SnSiS2Se2, sheet, +1.5% biaxial strain in its plane; r²SCAN+D3(BJ) (remark: doubtful); ionization potential: 6.47 eV
cubic intermetallic HgZn<sub>2</sub>Sn (F-43m, no. 216), P = 3 GPa; DFT (PBE); volume: 19.8 Å³/atom
monoclinic Hf<sub>3</sub>Ti<sub>5</sub>Si<sub>8</sub> (hafnium titanium silicide) (Pm, no. 6), +0.5% (001) biaxial strain; PET-MAD-S 1.6 (machine-learned potential); energy relative to the unstrained cell: 0.723 meV/atom; mean in-plane stress, positive in tension: 1.482 GPa
cubic AlN (aluminum nitride) (F-43m, no. 216); PBE+D3(BJ) (remark: without LO-TO splitting); highest zone-center phonon: 655 cm-1 [experimental value: AlN (F-43m): highest zone-centre phonon 646 cm⁻¹ (film, infrared spectroscopic ellipsometry)]
orthorhombic MgZnHgTe<sub>3</sub> (magnesium zinc mercury telluride) (Imm2, no. 44), -1% (001) biaxial strain; PBE0@PBE; calculated band gap: 2.13 eV
monoclinic Cu<sub>3</sub>In<sub>2</sub>AlO<sub>6</sub> (copper indium aluminum oxide) (C2/m, no. 12), +4.5% (010) biaxial strain; DFT (PBEsol) (remark: doubtful: the gap is so narrow that the bands may be inverted); electron effective mass: 0.45 m_e
tetragonal In<sub>5</sub>PAs<sub>4</sub> (I-4m2, no. 119), uniaxial [110] strain of +3%; GFN1-xTB (tight binding); energy relative to the unstrained cell: 2.389 meV/atom; uniaxial stress, positive in tension: 0.969 GPa
tetragonal PbCdGeS<sub>4</sub> (I-4, no. 82), +2.4% (001) biaxial strain; DFT (PBEsol); volume: 27.3 Å³/atom
RuCoSi2 (P21); DFT (PBEsol); density: 7.558 g/cm³; mean distance to the nearest neighbour: 2.324 Å; lattice constant a: 4.560 Å; lattice constant b: 4.560 Å; lattice constant c: 4.567 Å; β of the conventional cell: 90.21 °
trigonal Ga<sub>4</sub>PAs<sub>3</sub> (P3m1, no. 156); r2SCAN meta-GGA (remark: doubtful: it includes the strain energy of another functional's geometry); formation energy: -0.45 eV/atom
hexagonal intermetallic CuNi (P-6m2, no. 187); r2SCAN meta-GGA; volume: 10.9 Å³/atom
L12 Fe<sub>3</sub>Au; EAM (force field); bulk modulus: 131 GPa